Computed values

CuAu-I-type MnPt
functional: SCAN
calculated E_gap: 0.00 eV
lab value: band gap = 0 eV (metallic, no gap)

Li2NbO6Ta (R-3, rhombohedral)
functional: revTPSS
remark: doubtful
harmonic average of the effective mass of holes over crystal directions: 0.796 m₀